{"formula": "hexagonal SrFeAlO4", "sg": "P6_3", "xc": "r²SCAN+U", "formation energy [eV/atom]": -2.68}
{"formula": "tetragonal NbAl3 (niobium trialuminide)", "sg": "I4/mmm", "xc": "r2SCAN meta-GGA", "formation energy [eV/atom]": -0.40}
{"formula": "CaP2N4", "sg": "Ama2", "xc": "r2SCAN meta-GGA", "formation energy [eV/atom]": -1.04}
{"formula": "rhombohedral ordered K1.5Na0.5WTcO6", "sg": "R-3m", "xc": "r²SCAN+rVV10", "formation energy [eV/atom]": -2.18}
{"formula": "orthorhombic NaNd(CO3)2", "sg": "Pmc2_1", "xc": "DFT (PBE)", "formation energy [eV/atom]": -2.11}
{"formula": "AlPO4", "sg": "C2", "xc": "DFT (PBE)", "formation energy [eV/atom]": -2.61, "experimental value": "AlPO4 (phase not stated): formation enthalpy -1733.8 kJ/mol (single crystal, 298 K)"}
{"formula": "monoclinic Rb3Pt2Sc3S10", "sg": "C2/m", "xc": "r²SCAN+rVV10", "formation energy [eV/atom]": -1.47}
{"formula": "rhombohedral GdH2Cl", "sg": "R-3m", "xc": "r²SCAN+rVV10", "formation energy [eV/atom]": -1.41}
{"formula": "orthorhombic NaBiTi2O6 (sodium bismuth titanate)", "sg": "Amm2", "xc": "r²SCAN+rVV10", "formation energy [eV/atom]": -2.71}
{"formula": "cubic Rb2PoBr6", "sg": "Fm-3m", "xc": "r²SCAN+rVV10", "formation energy [eV/atom]": -1.26}
{"formula": "orthorhombic NaBiO3 (sodium bismuthate)", "sg": "Pnna", "xc": "r2SCAN meta-GGA", "formation energy [eV/atom]": -1.26}
{"formula": "triclinic Li4H(NH2)3", "sg": "P1", "xc": "HSE06 hybrid DFT", "formation energy [eV/atom]": -0.51}
{"formula": "Be2As2O7", "sg": "R-3", "xc": "r²SCAN+rVV10", "formation energy [eV/atom]": -1.82}
{"formula": "orthorhombic WBrCl2", "sg": "Cmcm", "xc": "r²SCAN+U+rVV10", "formation energy [eV/atom]": -0.91}
{"formula": "monoclinic Ba2LaBiO6", "sg": "C2/m", "xc": "r²SCANh", "formation energy [eV/atom]": -2.59}
{"formula": "triclinic Hg9O8Cl2", "sg": "P-1", "xc": "r²SCAN+D4", "formation energy [eV/atom]": -0.48}
{"formula": "CdSc2HfO6", "sg": "R3", "xc": "r2SCAN meta-GGA", "formation energy [eV/atom]": -3.29}
{"formula": "rhombohedral NbSi2N4", "sg": "R3m", "xc": "r2SCAN meta-GGA", "formation energy [eV/atom]": -1.15}
{"formula": "tetragonal TlCu4Br5", "sg": "P-4m2", "xc": "r²SCAN+rVV10", "formation energy [eV/atom]": -0.44}
{"formula": "BaAgSn", "sg": "P63/mmc", "case": "no spin", "xc": "r2SCAN meta-GGA", "formation energy [eV/atom]": -0.53}
{"formula": "trigonal CrAg6Ge6", "sg": "P-3m1", "xc": "DFT (PBE)", "formation energy [eV/atom]": 0.20}
{"formula": "tetragonal FeSO4 (ferrous sulfate)", "sg": "P4_2/mmc", "xc": "r²SCAN+U", "formation energy [eV/atom]": -1.48, "experimental value": "FeSO4 (phase not stated): formation enthalpy -928.4 kJ/mol, or -1.604 eV/atom (298 K)"}
{"formula": "tetragonal LaOCl", "sg": "P4/nmm", "xc": "r²SCANh", "formation energy [eV/atom]": -3.55, "experimental value": "formation enthalpy -1014 kJ/mol (powder, average of published experimental values)"}
{"formula": "LuTi2Se4", "sg": "C2/m", "xc": "r2SCAN meta-GGA", "formation energy [eV/atom]": -1.56}